DFT results

1. gallium(II) sulfide (GaS) (R-3m, no. 166): vdW-DF-C09 theoretical minimum vertical band gap 1.476 eV [measured: GaS (3-layer polytype, R-3m): band gap 2.55 eV (film, room-temperature photoluminescence)]
2. orthorhombic germanium monosulfide (Pnma, no. 62), atomically thin sheet, thickness of 3 layers: rev-vdW-DF2 theoretical minimum vertical band gap 1.329 eV [measured: bulk GeS (Pnma): smallest direct gap 1.59 eV (single crystal, 295 K, photoreflectance)]
3. ordered In0.75Ga0.25Se (Pm, no. 6): HSE03 theoretical minimum vertical band gap 0.891 eV
4. wurtzite indium phosphide (10-10) surface (P63mc, no. 186), 10.9 Å thin film: HSE06@PBE theoretical minimum vertical band gap 1.543 eV [measured: InP (P63mc): band gap 1.42 eV (nanostructure, 300 K, photoluminescence)]
5. strontium chloride (SrCl2) (Pnnm, no. 58), (100) facet, 13.2 Å thin film: HSE06@PBE theoretical minimum vertical band gap 6.385 eV [measured: bulk SrCl2 (Fm-3m): band gap 7.5 eV]
6. orthorhombic tridymite (SiO2) (C2221), (110) surface, 13.2 Å film: HSE theoretical minimum vertical band gap 3.212 eV [measured: bulk SiO2 (P42/mnm): optical gap 8.75 eV (single crystal, 290 K, optical absorption threshold)]
7. 3R-molybdenum diselenide, atomically thin sheet, thickness of 4 layers: HSE06@PBE theoretical minimum vertical band gap 1.941 eV [measured: bulk MoSe2 (2H, P63/mmc): smallest direct gap 1.6 eV]
8. Ag2LiCl2Br (P3m1), (11-20) surface, 5.8 Å film: LAK theoretical minimum vertical band gap 2.694 eV
9. Ge2BiSbTe5 (Cm, no. 8): HSE theoretical minimum vertical band gap 0.339 eV
10. ordered Si0.5Sn0.5 (010) surface (Cm, no. 8), 8.4 Å film with H-terminated surfaces: AM05 theoretical minimum vertical band gap 1.044 eV
11. InGa2Al2P5 (100) surface (Imm2, no. 44), 5.9 Å thin film: GGA-PBEsol (remark: doubtful: the gap is so narrow that the bands may be crossed or inverted) theoretical minimum vertical band gap 0.625 eV
12. SnSSe (Cm), sheet, 2 layers: HSE06@PBE theoretical minimum vertical band gap 1.477 eV